Simulation summary

Q: What does MS-PBEl give for CsKAg2Te2 in P-3m1?
A: The theoretical E_gap is 0.62 eV.

Q: What does HSE06 give for NaO6SbTi2 in C2/m?
A: The theoretical E_gap is 3.05 eV.

Task: estimate the HSE06 result for Ga2Ge in C2/m.
Answer: theoretical E_gap 0.00 eV

Q: What does LDA give for AlGaN2 in R3m (+0.8% biaxial strain in the (0001) plane)?
A: The theoretical E_gap is 2.70 eV.

Task: estimate the GLLB-SC result for Be2N3P in Cmc21.
Answer: theoretical E_gap 7.86 eV

Q: What does GW (G0W0@HSE06) give for AlAs4GaIn2 in Pmm2?
A: The theoretical E_gap is 1.21 eV.

Q: What does evGW0@r²SCAN give for Sr2YAgSe4 in P2/m?
A: The theoretical E_gap is 2.12 eV.

Task: estimate the HSE06 result for Ba2Cd3Ge in R-3m.
Answer: theoretical E_gap 0.00 eV

Task: estimate the PBEsol+DMFT result for Hf2S6Ti in P-3m1 (under biaxial strain of -2% in the (0001) plane).
Answer: theoretical E_gap 0.49 eV

Q: What does r²SCAN+D3(BJ) give for ZnAl2SnN4 in I-4?
A: The theoretical E_gap is 2.22 eV.

Task: estimate the WC result for CaScSb in P4/nmm.
Answer: theoretical E_gap 0.00 eV

Experiment gives CuInS2 (I-42d) a band gap of 1.55 eV (chalcopyrite, single crystal, optical absorption).
Task: estimate the HSE06 result for chalcopyrite CuInS2 in I-42d.
Answer: theoretical E_gap 1.29 eV

Q: What does TASK give for Mg3O5Zn2 in I4/mmm ([001]–[100] shear strain: +3.6%)?
A: The theoretical E_gap is 3.82 eV.

Task: estimate the HISS result for AlC2Nb2Ti in P63/mmc.
Answer: theoretical E_gap 0.00 eV

Q: What does N12-SX give for InYTe2 in Cm?
A: The theoretical E_gap is 0.49 eV.

Task: estimate the HISS result for RbSeO4 in P-1.
Answer: theoretical E_gap 7.08 eV

Task: estimate the HSE06 result for CdPt4 in R-3m.
Answer: theoretical E_gap 0.00 eV

Task: estimate the HSE06 result for Mo3W5 in Im-3m.
Answer: theoretical E_gap 0.00 eV

Q: What does r²SCAN+rVV10 give for As2GeTe4 in R-3m (under biaxial strain of +1.2% in the (0001) plane)?
A: The theoretical E_gap is 0.19 eV.

Task: estimate the HSEsol result for AgSn2 in P63/mmc.
Answer: theoretical E_gap 0.00 eV

Task: estimate the HSE06 result for CGe4 in C2/m.
Answer: theoretical E_gap 0.00 eV

Q: What does WC give for NiAs-type CuSn?
A: The theoretical E_gap is 0.00 eV.

Q: What does rev-vdW-DF2 give for As4SbY5 in Immm?
A: The theoretical E_gap is 0.00 eV.

Task: estimate the vdW-DF2 result for Al2O6SnZn in P-3m1 (under biaxial strain of +2.4% in the (0001) plane).
Answer: theoretical E_gap 0.00 eV